Computed values

| formula | symmetry | method | theoretical band gap [eV] | measured |
|---|---|---|---|---|
| Sn3PtS2 | #155 | HSE | 0.00 | - |
| Cs2Zr2O5 | C2/m | HSE | 5.59 | - |
| Be4Cu3As | #229 | r²SCAN | 0.00 | - |
| Ca2NCl | #166 | GW (G0W0@r2SCAN) | 4.19 | - |
| NbAsSe | Immm | r²SCAN | 0.00 | - |
| BiAuO2 | P21/m | HSE | 1.85 | - |
| Ruddlesden–Popper Nb2SrLi2O7 | #63 | HSE | 3.23 | - |
| VCuCs2S4 | #70 | HSE | 2.29 | - |
| AlNaK2F6 | #225 | HSE | 9.65 | - |
| Zr3CTe | #63 | GGA-PBEsol | 0.00 | - |
| SbSeBr | Pnma | HSE | 1.86 | band gap = 1.84 eV (SbSI type) |
| IrNaS2 | #166 | HSE | 2.16 | - |
| NbCdCsTe4 | #82 | r²SCAN | 1.29 | - |
| BaNa2SiO4 | #121 | HSE | 5.74 | - |
| SiI | #194 | HSE06 with spin-orbit coupling | 1.02 | - |
| GaRbF4 | #63 | r2SCAN+rVV10 | 6.40 | - |
| AlSi3As | #9 | HSE | 1.15 | - |
| ZrNCl | R-3m | HSE | 2.75 | band gap = 3.0 eV |
| SbTe | P-3m1 | rev-vdW-DF2 | 0.00 | - |
| CoSr2SeO6 | #225 | r²SCAN | 0.43 | - |
| InYRb2F6 | #225 | HSE | 4.34 | - |
| MoAlNaO4F2 | #14 | r²SCAN | 4.46 | - |
| GaCsO2 | #122 | HSE | 4.95 | - |
| Li6SrIn | R-3m | r²SCAN | 0.00 | - |